Simulation summary

| Formula | Symmetry | System | Method | Result | experiment |
|---|---|---|---|---|---|
| Sc6GeTe5 | #12 | - | r2SCAN meta-GGA | formation energy per atom -1.3 eV atom⁻¹ | - |
| hafnium(IV) nitride | #63 | - | r2SCAN meta-GGA | V/N 12 Å³ per atom | Hf3N4 (I-43d): volume 10.75 Å³/atom (diffraction) |
| Cu11As | #123 | - | r2SCAN meta-GGA | G 47 GPa; Young's modulus E 128 GPa | - |
| Na4B2O5 | C2/c | - | r2SCAN meta-GGA | formation energy per atom -2.2 eV atom⁻¹ | - |
| Ni7OsO8 | #42 | - | r²SCAN+U | formation energy per atom -0.9 eV atom⁻¹ | - |
| SrSiN2 | #14 | - | G₀W₀@r²SCAN | calculated Eg (G0W0) 4.58 eV | optical gap 4.2 eV (roughly, at an unstated temperature) |
| LuHfO3Br | #14 | - | r2SCAN meta-GGA | calculated direct gap Eg^dir 4.60 eV | - |
| pyrochlore yttrium hafnate | - | - | r2SCAN meta-GGA | D_calc 7.56 g/cc; energy above the lowest-energy combination of other phases 29 meV atom⁻¹ | - |
| cubic zirconium tungstate | #198 | (1 1 1) face | r2SCAN meta-GGA | specific surface energy 0.6 J/m² | - |
| LiBaCuS2 | #70 | - | r2SCAN meta-GGA | formation energy per atom -1.5 eV atom⁻¹ | - |
| YZn12 | #139 | (1 0 0) face | r2SCAN meta-GGA | specific surface energy 1.2 J/m² | - |
| rubidium tantalate | #221 | - | DFT (PBEsol) | net magnetization 0.0 μB/atom | - |
| CsTi3Pb2Bi3 | P-3m1 | - | r²SCAN+rVV10 | V/N 31 Å³ per atom | - |
| MnTiO4 | #18 | - | r2SCAN meta-GGA | V/N 10 Å³ per atom | - |
| Fr3K2CuSb2 | #166 | - | r²SCAN+rVV10 | net magnetization 0.0 μB/atom | - |
| Pd3Pb3Bi4 | #63 | - | r2SCAN meta-GGA | D_calc 11.10 g/cc; energy above the lowest-energy combination of other phases 23 meV atom⁻¹; cohesive energy 3.16 eV atom⁻¹; total density of states (TDOS) at EF 0.37 per eV per atom | - |